First-principles data

Q: What does PBEsol give for AgReO4 (I41/a) (+2.4% biaxial strain in the (100) plane)?
A: The ΔE vs. the undeformed cell is 2.709 meV/atom and the mean in-plane stress (negative in compression) is 1.450 GPa.

Q: What does rev-vdW-DF2 give for BN (P-6m2)?
A: The volume per atom is 9 Å³/atom.
Measurements on BN (F-43m) find a volume of 5.91 Å³/atom (diffraction).

Q: What does revPBE+D3 give for zinc-blende CSn (at 12 GPa)?
A: The calculated min. direct gap is 1.262 eV.

Task: estimate the PBEsol result for cubic Cl3CsPb (+1.6% biaxial strain in the (111) plane).
Answer: cell parameter a 5.633 Å, ρ_calc 4.152 g cm⁻³, average distance from each atom to its closest neighbor 3.040 Å, distance from chlorine to the closest atom in its first coordination shell 2.817 Å, longest center-to-vertex distance in the Cl coordination polyhedron 2.817 Å and strain along the (111) plane normal -2.183 %
When unstrained Cl3CsPb (cubic perovskite, Pm-3m) is measured, the density is 4.168 g/cm³ (323 K, X-ray density). When unstrained Cl3CsPb (cubic, Pm-3m) is measured, a = 5.605 Å.

Q: What does PBEsol give for CNZr2 (R-3m)?
A: The mean Fermi speed is 8.233 10⁵ m/s and the ΔE relative to Fmmm is 2.18 meV/atom.

Q: What does LDA give for AlBN2 (P3m1)?
A: The volume per atom is 8 Å³/atom.

Q: What does GFN1-xTB (tight binding) give for Mo2S8TaW (Pmm2) (+3.6% uniaxial strain along [100], other dimensions held)?
A: The near-Fermi-level density of states (DOS, window half-width ≈ 0.4 eV) is 0.281 states/eV per atom, the ΔE vs. the undeformed cell is 10.54 meV/atom and the axial stress under uniaxial loading (tensile positive) is 5.080 GPa.

Task: estimate the LDA result for Ta2Nb2AsN3 (C2).
Answer: volume per atom 12 Å³/atom

Task: estimate the r2SCAN result for a sheet of Br2Ge.
Answer: electron affinity 4.1 eV

Task: estimate the RPBE+D3 result for 8H-ZnS (P63mc) (-1% biaxial strain in the (10-10) plane).
Answer: electron effective mass 0.18 m0
In the lab, unstrained ZnS (phase not stated) shows an electron mass of 0.28 m_e (300 K).

Task: estimate the PBEsol result for Al2NP (R3m) (-2.4% biaxial strain in the (0001) plane).
Answer: cell parameter a 3.363 Å, lattice parameter c 17.68 Å, ρ_calc 2.847 g cm⁻³, average distance from each atom to its closest neighbor 2.013 Å, distance from phosphorus to the closest atom in its first coordination shell 2.242 Å and longest center-to-vertex distance in the P coordination polyhedron 2.346 Å

Q: What does PET-OMat-S (machine-learned potential) give for cubic Ba2BiTaO6 (Fm-3m) (+1% uniaxial strain along [001])?
A: The volume per atom is 16 Å³/atom.

Q: What does PBEsol give for C15 Ni2Sc (-1% biaxial strain in the (001) plane)?
A: The volume per atom is 13 Å³/atom.
In experiments on unstrained Ni2Sc (Fd-3m), the volume is 13.84 Å³/atom (diffraction).

Q: What does PBE give for BaCu2O2 (I41/amd) (-4.5% biaxial strain in the (100) plane, other dimensions held)?
A: The reciprocal of the direction-averaged inverse hole effective mass is 0.708 m0 and the ΔE vs. the undeformed cell is 50.74 meV/atom.

Q: What does PBEsol give for C2TaW3 (P63/mmc)?
A: The ρ_calc is 16.41 g cm⁻³, the average distance from each atom to its closest neighbor is 2.255 Å, the cell parameter a is 3.005 Å, the lattice parameter c is 19.58 Å and the ⟨dNN⟩ (Ta site, 12-fold coordination) is 2.985 Å.

Q: What does SevenNet-0 (machine-learned potential) give for AsMoPRb2 (Immm) (remark: without LO-TO splitting)?
A: The ω_max(Γ) is 207 cm^-1.

Task: estimate the r2SCAN result for GeSiSn2 (R3m) (at 0.5 GPa).
Answer: volume per atom 28 Å³/atom

Q: What does SevenNet-l3i5 (machine-learned potential) give for Zn2GaAl3O8 (Cm)?
A: The ΔHf is -2.3 eV atom⁻¹.

Task: estimate the PBEsol result for B2FeMo (I41md).
Answer: net magnetic moment μ 0.4 Bohr magnetons per atom

Q: What does rigid-ion Morse (force field) give for GeO4Si (Cmmm) (-1% biaxial strain in the (100) plane)?
A: The volume per atom is 9 Å³/atom.

Task: estimate the HSE06@PBE result for a sheet of SnGeBi4Te8.
Answer: calculated electronic band gap 1.0 eV

Q: What does PBEsol give for LaMnSi (P4/nmm) (spins alternating (001) planes)?
A: The volume per atom is 20 Å³/atom.

Q: What does rev-vdW-DF2 give for Ti9Nb (P-6m2) (+3% uniaxial strain along [0001])?
A: The calculated electronic band gap is 0.0 eV.
In experiments on unstrained Nb0.1Ti0.9 (alloy), the band gap is 0 eV (a metal, no gap).

Q: What does r2SCAN+rVV10 give for CaB6 (Pm-3m) (+2.4% biaxial strain in the (110) plane)?
A: The volume per atom is 10 Å³/atom.
As measured, unstrained CaB6 (Pm-3m) has a volume of 10.21 Å³/atom (diffraction).